Computed values

Compound & Symmetry & Case & Theory & Remark & Result & experimental value \\
\hline
CNTi2 & Pnnm, orthorhombic & in the Zr2CN lattice & HSEsol & - & calculated energy band gap 0.0 eV & - \\
AgMoZn2 & P4/mmm, tetragonal & - & mBEEF & - & E_f 0.0 eV atom⁻¹ & - \\
AgAlTaTi & Pmmm, orthorhombic & - & r²SCAN & - & N(E) within ~0.2 eV of E_F 0.731 states/eV per atom; average Fermi velocity 3.936 10⁵ m/s; Drude plasma energy ħω_p averaged over directions 4.564 eV; ρ × λ (directional average) 11.23 10⁻¹⁶ Ω m² & - \\
GaAlS2Se & Cm & - & HSE12 & - & mean atomic volume 23 Å3/atom & - \\
C3HfY2 & I4/mmm, tetragonal & - & MACE-MPA-0 (machine-learned potential) & - & polycrystalline shear modulus in the Voigt-Reuss-Hill approximation 73.88 GPa; Hill-averaged Young's modulus 187.7 GPa; elastic stiffness constant C11 243.5 GPa; elastic stiffness constant C12 73.85 GPa; elastic stiffness constant C13 90.33 GPa; elastic stiffness constant C33 231.1 GPa & - \\
F2NbS2 & P-1, triclinic & external pressure of 4 GPa & PBEsol+DMFT & - & largest screened d-shell local moment in the paramagnetic phase 0.000 μ_B; maximum instantaneous local moment of a d shell 1.461 μ_B & - \\
Rb2AuCl & R3m & - & r²SCAN & - & lowest ω_opt(Γ) (< 0 if imaginary) 52.48 cm-1 & - \\
ZrRuRhZn & Pmmm & - & SevenNet-l3i5 (machine-learned potential) & - & K_0 190 GPa & - \\
15R-zinc(II) sulfide & - & - & GGA-PBEsol & - & mean atomic volume 19 Å3/atom & volume = 19.85 Å³/atom (15-layer polytype, diffraction) \\
AsB2P & Cm, monoclinic & - & HSE & - & maximum phonon frequency at Γ (simulation cell) 792.9 cm-1; ΔH_mix relative to BAs (P63mc) and BP (P63mc) 16.11 meV per atom & - \\
Bi2SeTe2 & C2/m & - & PET-OMAD-S+D3(BJ) (machine-learned potential) & - & maximum phonon frequency at Γ (simulation cell) 148.7 cm-1 & - \\
ordered Pd2Ge0.5Si0.5 & P4/mmm, tetragonal & - & HSE & - & K_0 161 GPa & - \\
Ag2O6TeZn2 & C2/m, monoclinic & - & GGA-PBEsol & - & E_f -0.9 eV atom⁻¹ & - \\
CdS4Te2Zn5 & Cm, monoclinic & - & PBEsol+D3(BJ) & doubtful: it includes the strain energy of another functional's geometry & E_f -0.6 eV atom⁻¹ & - \\
BaGeSr & F-43m, cubic & - & vdW-DF2 & - & E_f -0.6 eV atom⁻¹ & - \\
BaCdLa2O5 & Immm, orthorhombic & - & r²SCAN & - & lowest ω_opt(Γ) (< 0 if imaginary) -148.3 cm-1; ⟨ε_∞⟩ 4.377; long-wavelength index of refraction (isotropic average) 2.092 & - \\
ordered MgSe0.25Te0.75 & Pm, monoclinic & - & PET-OMat-S (machine-learned potential) & - & mean atomic volume 32 Å3/atom & - \\
GeSi3Sn2 & I-4m2, tetragonal & - & r²SCAN & without LO-TO splitting & highest Γ-point phonon frequency 374 cm-1 & - \\
TiZn3 & P63/mmc & on the lattice of ZrZn3 & HSE & - & calculated energy band gap 0.0 eV & - \\
CaGe2NiRh & I-4m2, tetragonal & - & SOGGA & - & N(E) within ~0.2 eV of E_F 0.596 states/eV per atom & - \\
NbSn3Se8 & P2/m & - & HSE06+D3(BJ) & - & E_f -0.5 eV atom⁻¹ & - \\
CsScTe2 & R3m, rhombohedral & - & vdW-DF-C09 & doubtful: it includes the strain energy of another functional's geometry & E_f -1.4 eV atom⁻¹ & - \\
GeNi2PdPtSi & P4mm, tetragonal & -2.4% strain applied along the [110] axis & GGA-PBEsol & without LO-TO splitting & highest Γ-point phonon frequency 418 cm-1 & - \\
ordered Ga1.5Al0.5PBi & P3m1, trigonal & - & HSE & - & calculated energy band gap 0.0 eV & - \\